DFT results

Task: estimate the r2SCAN, from the Fermi surface result for V₃Re₂Ge (P6₃/mmc).
Answer: mean plasma frequency 2.82 eV

Q: What does r2SCAN, with independent particles give for GdAgSb₂ (P4/nmm) (gap: HSE06, wavelength: 365, period: 100, width: 30, height: 150)?
A: The optical constant n of the film at a wavelength of 365 nm is 2.81 and the film k at 365 nm is 2.64.

Task: estimate the r²SCAN result for Cu5GeP (P4/mmm).
Answer: modulus of elasticity in shear 51 GPa and elastic modulus 137 GPa

Q: What does HSE give for orthorhombic LaScO₃ (Pnma)?
A: The theoretical band-gap energy is 5.86 eV.
Experiment gives it a band gap of 6.0 eV (onset of optical conductivity).

Q: What does perturbation theory (r2SCAN) give for HgZn2Se3 (Cc)?
A: The ε∞ used in AMSET is 7.9.

Q: What does r2SCAN+rVV10 give for TaMo₅ (C2/m)?
A: The bulk modulus K is 268 GPa.

Task: estimate the r2SCAN+rVV10 result for Cs₂Ag₂HfS₄ (C222).
Answer: total magnetic moment per atom 0.00 μ_B/atom

Task: estimate the r²SCAN result for Mg₂HgTe₃ (Imm2) (temperature: 300).
Answer: κL along the highest-κ direction at 300 K (r2SCAN, BTE) 2.19 W/(m·K), κL (avg., isotopically pure, 300 K, r2SCAN-BTE) 1.82 W/(m·K), four-phonon (4ph) share of scattering among the phonons responsible for heat transport at 300 K from the Peierls–Boltzmann equation in r2SCAN 27.2 %, Λ50 at 300 K (phonon BTE, r2SCAN) 83.8 nm, phononic thermal conductivity κph parallel to the crystallographic a axis at 300 K from the BTE at the r2SCAN level 1.56 W/(m·K) and r2SCAN lattice thermal conductivity κL in the b direction at 300 K from the phonon Boltzmann equation 2.19 W/(m·K)

Task: estimate the r2SCAN+rVV10 result for the high-pressure monoclinic NbS₃(203̄) surface.
Answer: surface energy σ 0.31 J m-2

Q: What does HSE give for CaTi₂SnO₆ (Pmc2₁)?
A: The theoretical minimum vertical gap between the valence and conduction bands is 2.70 eV and the theoretical fundamental gap including spin–orbit effects is 2.52 eV.

Q: What does r2SCAN+U give for K2CrO3 (C2/c) (remark: the magnetic order is undecided)?
A: The maximum on-site magnetic moment is 1.57 μB, the μ0M is 0.25 T and the min(E_non-FM) − EFM is 0.0 meV per magnetic atom.

Q: What does G0W0@r2SCAN give for Ti₂TaCo (Fm3̄m)?
A: The hot-electron lifetime at 2 eV (G0W0) is 4.6 fs, the mean free path for inelastic scattering of 2 eV electrons at the G0W0 level is 1.0 nm, the mean free path for inelastic scattering of 5 eV electrons at the G0W0 level is 0.4 nm, the quasihole lifetime at 2 eV from one-shot GW is 3.3 fs and the hot-hole inelastic mean free path λh at 2 eV from one-shot GW is 0.8 nm.

Task: estimate the r2SCAN+rVV10 result for Ca₂LaZn (I4/mmm).
Answer: total magnetic moment per atom 0.00 μ_B/atom

Q: What does r²SCAN give for YNi₃Si₂ (C2/m)?
A: The average volume per atom is 13.9 Å^3/atom.

Task: estimate the r2SCAN, from the optical spectrum result for antiperovskite Er₃InN.
Answer: free-carrier plasma frequency ωp 3.33 eV

Task: estimate the at 0 K, r2SCAN+rVV10 result for AgAlTe2 (I-42d).
Answer: maximum clamped Pockels coefficient r^S 4.31 pm/V, maximum clamped electro-optic figure of merit n³r 90.2 pm/V and maximum clamped electro-optic figure of merit n³r/ε (ε along the field) 9.58 pm/V

Task: estimate the r2SCAN+rVV10 result for Sc4MgIn3 (I4/mmm).
Answer: theoretical band-gap energy 0.00 eV

Q: What does HSE give for AgCdInS₃ (Cm)?
A: The theoretical minimum vertical gap between the valence and conduction bands is 1.26 eV.

Task: estimate the r²SCAN result for Nd₁₁Rh₄Cd₉ (Cmmm).
Answer: average volume per atom 25.8 Å^3/atom

Q: What does r2SCAN+U give for Ca₃Mg₂Fe(CO₃)₆ (P1̄)?
A: The thermal-conductivity-weighted median phonon mean free path Λ50 at 300 K (Boltzmann transport, r2SCAN with Hubbard U) is 19.4 nm and the r2SCAN+U BTE 4ph share of heat-carrying phonon scattering at T = 300 K is 14.6 %.

Task: estimate the r2SCAN+U result for SrCaNi(PO₄)₂ (P1̄).
Answer: maximum on-site magnetic moment 1.71 μB, μ0M 0.00 T and min(E_non-FM) − EFM -1 meV per magnetic atom

Q: What does r²SCAN give for the K₃Pt₄Pb₄(100) surface (I4̄3m)?
A: The surface energy σ is 0.54 J m-2.

Q: What does r²SCAN give for Mg₂CdO₃ (P3̄m1)?
A: The κL along the highest-κ direction at 300 K (r2SCAN, BTE) is 11.66 W/(m·K).

Task: estimate the r²SCAN result for Sc4SbS2 (C2/m).
Answer: average volume per atom 21.9 Å^3/atom

Q: What does AMSET without the carriers' screening of phonons (r2SCAN's bands fitted to HSE06's, with spin-orbit coupling) give for La₂ZnO₄ (Pnma)?
A: The relative contribution of polar optical phonons to electron scattering in the pure crystal at 900 K is 99 %, the ratio of the maximum n-type power factor along the best axis to the worst-axis power factor at the same carrier concentration (AMSET, 900 K) is 1.1, the AMSET-calculated best-axis power factor (PF) at 900 K, maximized over electron concentration is 1.5 μW/(cm K²), the σ (AMSET, ne = 10¹⁹ cm⁻³, T = 900 K) is 6 S/cm and the electron drift mobility μ computed using AMSET at a carrier density of 10¹⁹ cm⁻³ and 900 K is 4 cm²/(V s).

Task: estimate the r²SCAN result for Cu2CdSiSe3S (Cm).
Answer: calculated density 5.18 g/cm^3, energy relative to competing phases 7 meV/atom and atomisation energy per atom 3.52 eV atom⁻¹

Q: What does r²SCAN give for the Sc₃Al₂B₂(061) surface (Cmmm)?
A: The surface energy σ is 1.69 J m-2.

Q: What does r²SCAN give for NbPS (Immm)?
A: The electron-phonon resistivity at 300 K is 93.6 micro-ohm cm.

Task: estimate the r²SCAN result for BaAu₁₀Pb (Pmmm).
Answer: calculated density 14.82 g/cm^3, energy relative to competing phases 13 meV/atom, atomisation energy per atom 3.51 eV atom⁻¹ and DOS(EF) 0.33 per eV per atom

Q: What does r²SCAN give for MgAl₁₀O₁₆ (R3m)?
A: The phononic thermal conductivity κph parallel to the crystallographic a axis at 600 K from the BTE at the r2SCAN level is 11.80 W/(m·K), the r2SCAN lattice thermal conductivity κL in the b direction at 600 K from the phonon Boltzmann equation is 11.80 W/(m·K), the lattice contribution to the c-axis thermal conductivity at 600 K from Boltzmann transport theory at the r2SCAN level is 10.66 W/(m·K), the Λ50 at 600 K (phonon BTE, r2SCAN) is 38.2 nm, the κL (avg., isotopically pure, 600 K, r2SCAN-BTE) is 11.43 W/(m·K) and the four-phonon (4ph) share of scattering among the phonons responsible for heat transport at 600 K from the Peierls–Boltzmann equation in r2SCAN is 4.0 %.

Task: estimate the r²SCAN result for the La₃Ag₂Zn₂Si₄(112) surface (Immm).
Answer: WF 3.54 eV

Task: estimate the r2SCAN+rVV10 with independent particles and HSE06's gap, at long wavelengths result for Ge2SeS2 (Cc) (gap: HSE06, wavelength: 589, thickness: 500).
Answer: independent-particle refractive index in the long-wavelength limit 2.539 and long-wavelength birefringence in the independent-particle approximation 0.464